{"compound": "CoMgNi₃O₈", "space_group": "R3̄m, No. 166", "system": "+1.5% equibiaxial strain in (112̄0)", "method": "GGA-PBEsol", "density of states within about 0.4 eV of the Fermi level [states/eV per atom]": 0.685, "energy relative to the unstrained cell [meV/atom]": 2.976, "mean in-plane stress, positive in tension [GPa]": 3.094}
{"compound": "Nb₂Sb₄Si₄TaW", "space_group": "I4mm, No. 107", "method": "r2SCAN meta-GGA", "density of states within about 0.4 eV of the Fermi level [states/eV per atom]": 0.267, "shear modulus (Hill average) [GPa]": 102.0, "Young's modulus (Hill average) [GPa]": 248.5, "elastic constant C11 [GPa]": 307.0, "elastic constant C12 [GPa]": 45.29, "elastic constant C13 [GPa]": 86.55}
{"compound": "Ta8Co2AlGa", "space_group": "P422", "system": "-3% biaxial strain in the (001) plane", "method": "optB88-vdW", "density of states within about 0.4 eV of the Fermi level [states/eV per atom]": 0.786}
{"compound": "NbO₁₂P₆", "space_group": "R3̄, No. 148", "system": "-1.2% equibiaxial strain in (0001)", "method": "r2SCAN-L", "density of states within about 0.4 eV of the Fermi level [states/eV per atom]": 0.269}
{"compound": "O₈Ta₃", "space_group": "Pmma, No. 51", "system": "under uniaxial strain of +0.75% in the [010] direction", "method": "GGA-PBEsol", "density of states within about 0.4 eV of the Fermi level [states/eV per atom]": 0.430, "energy relative to the unstrained cell [meV/atom]": 1.433, "uniaxial stress, positive in tension [GPa]": 4.415}
{"compound": "C₂PbSn", "space_group": "P3m1, No. 156", "method": "r2SCAN meta-GGA", "density of states within about 0.4 eV of the Fermi level [states/eV per atom]": 0.148}
{"compound": "S₃Se₅Sn₃W", "space_group": "Pm, No. 6", "method": "TASK", "density of states within about 0.4 eV of the Fermi level [states/eV per atom]": 0.234}
{"compound": "Co₂FeSi", "space_group": "Fm3̄m, No. 225", "experiment": "ordered moment 2.6 μB (L2_1 full Heusler, for Fe, 300 K, XMCD at L2)", "method": "BEEF-vdW", "density of states within about 0.4 eV of the Fermi level [states/eV per atom]": 1.084, "spin polarisation near the Fermi level [%]": -65.49, "largest spin moment on one atom [μB]": 2.818}
{"compound": "Cd₂SSn₄Te₅", "space_group": "P3m1, No. 156", "system": "same cell size and shape as Sn₄Ge₂STe₅", "method": "DFT-LDA", "density of states within about 0.4 eV of the Fermi level [states/eV per atom]": 0.191}
{"compound": "Hf3TiC2S2", "space_group": "P-3m1", "system": "P-3m1 order with 20% unlike pairs", "method": "TASK", "density of states within about 0.4 eV of the Fermi level [states/eV per atom]": 0.222}
{"compound": "AuBa₆Ni", "space_group": "P3̄1c, No. 163", "method": "HSE06 hybrid DFT", "density of states within about 0.4 eV of the Fermi level [states/eV per atom]": 0.762, "shear modulus (Hill average) [GPa]": 7.81, "Young's modulus (Hill average) [GPa]": 19.43, "elastic constant C11 [GPa]": 22.64, "elastic constant C12 [GPa]": 7.41, "elastic constant C13 [GPa]": 6.50}
{"compound": "Pd₈Pt₄TiZr₃", "space_group": "I4/mmm, No. 139", "method": "r2SCAN+SOC", "density of states within about 0.4 eV of the Fermi level [states/eV per atom]": 0.506}
{"compound": "HfNb₂Se₂Te₆Ti", "space_group": "P1, No. 1", "method": "HSE06+D3(BJ)", "density of states within about 0.4 eV of the Fermi level [states/eV per atom]": 0.453}
{"compound": "SSe₃Sn₂", "space_group": "Pmm2, No. 25", "method": "HSE06 hybrid DFT", "density of states within about 0.4 eV of the Fermi level [states/eV per atom]": 0.161}
{"compound": "B₄ReU", "space_group": "Cmmm, No. 65", "method": "DFT-LDA", "remark": "doubtful: the average over energy may be far from the value at the Fermi level itself, and can even change the other way", "density of states within about 0.4 eV of the Fermi level [states/eV per atom]": 0.721}
{"compound": "Hf3C2Sb", "space_group": "P63/mmc", "system": "+1.5% biaxial strain in the (0001) plane", "method": "r2SCAN meta-GGA", "density of states within about 0.4 eV of the Fermi level [states/eV per atom]": 0.346, "mean in-plane stress, positive in tension [GPa]": 4.765}
{"compound": "BaSrCdLaTe4", "space_group": "P2/m", "method": "GGA-PBEsol", "remark": "doubtful: the average over energy may be far from the value at the Fermi level itself, and can even change the other way", "density of states within about 0.4 eV of the Fermi level [states/eV per atom]": 0.451}
{"compound": "Rh₂Ta", "space_group": "I4₁/amd, No. 141", "method": "OFR2", "density of states within about 0.4 eV of the Fermi level [states/eV per atom]": 0.576}
{"compound": "HfTiAg10", "space_group": "I4/mmm", "system": "+1% uniaxial strain along [001]", "method": "r2SCAN meta-GGA", "density of states within about 0.4 eV of the Fermi level [states/eV per atom]": 0.551, "energy relative to the unstrained cell [meV/atom]": 0.358, "uniaxial stress, positive in tension [GPa]": 0.524}
{"compound": "AsCa₄La₄Sb₃", "space_group": "Amm2, No. 38", "method": "r2SCAN meta-GGA", "density of states within about 0.4 eV of the Fermi level [states/eV per atom]": 0.571}
{"compound": "C₂GePb", "space_group": "P3m1, No. 156", "system": "under 4 GPa pressure", "method": "DFT-LDA", "density of states within about 0.4 eV of the Fermi level [states/eV per atom]": 0.119}
{"compound": "S₃Sc₈Te", "space_group": "I4mm, No. 107", "method": "mBEEF", "density of states within about 0.4 eV of the Fermi level [states/eV per atom]": 0.698}
{"compound": "Ga₃SSe₃", "space_group": "R3̄m, No. 166", "method": "HSE06 hybrid DFT", "density of states within about 0.4 eV of the Fermi level [states/eV per atom]": 0.242}
{"compound": "B₄MgSi", "space_group": "Cmmm, No. 65", "method": "r2SCAN meta-GGA", "density of states within about 0.4 eV of the Fermi level [states/eV per atom]": 0.140, "energy relative to the P6/mmm order [meV/atom]": -11.19}
{"compound": "Ti3W3Al2C4", "space_group": "P3m1", "system": "+1.6% uniaxial strain along [0001], other dimensions held", "method": "WC", "density of states within about 0.4 eV of the Fermi level [states/eV per atom]": 0.400}
{"compound": "CoIr₆Ni", "space_group": "C2/m, No. 12", "system": "120° spin-spiral state", "method": "GGA-PBEsol", "density of states within about 0.4 eV of the Fermi level [states/eV per atom]": 1.222}
{"compound": "AlGePd₂", "space_group": "P2₁/c, No. 14", "method": "HISS+SOC", "density of states within about 0.4 eV of the Fermi level [states/eV per atom]": 0.200}
{"compound": "In₂NiPd", "space_group": "Pmm2, No. 25", "method": "HSE06 hybrid DFT", "density of states within about 0.4 eV of the Fermi level [states/eV per atom]": 0.287}
{"compound": "lacunar spinel GaNb₄S₈", "method": "GFN1-xTB (tight binding)", "density of states within about 0.4 eV of the Fermi level [states/eV per atom]": 0.869}
{"compound": "Ge₂IrNi", "space_group": "P2₁/c, No. 14", "system": "biaxially strained by -2.25% in the (001) plane, cell otherwise fixed", "method": "r2SCAN meta-GGA", "density of states within about 0.4 eV of the Fermi level [states/eV per atom]": 0.296, "energy relative to the unstrained cell [meV/atom]": 17.74, "mean in-plane stress, positive in tension [GPa]": -9.064}
{"compound": "Ni₃Se₄", "space_group": "Fd3̄m, No. 227", "system": "+0.5% equibiaxial strain in (001)", "method": "HSE06 hybrid DFT", "density of states within about 0.4 eV of the Fermi level [states/eV per atom]": 0.428, "energy relative to the unstrained cell [meV/atom]": 0.399, "mean in-plane stress, positive in tension [GPa]": 0.766}
{"compound": "Co₄Si₄Zr₃", "space_group": "Immm, No. 71", "system": "-2.4% equibiaxial strain in (001)", "method": "mBEEF", "density of states within about 0.4 eV of the Fermi level [states/eV per atom]": 0.594}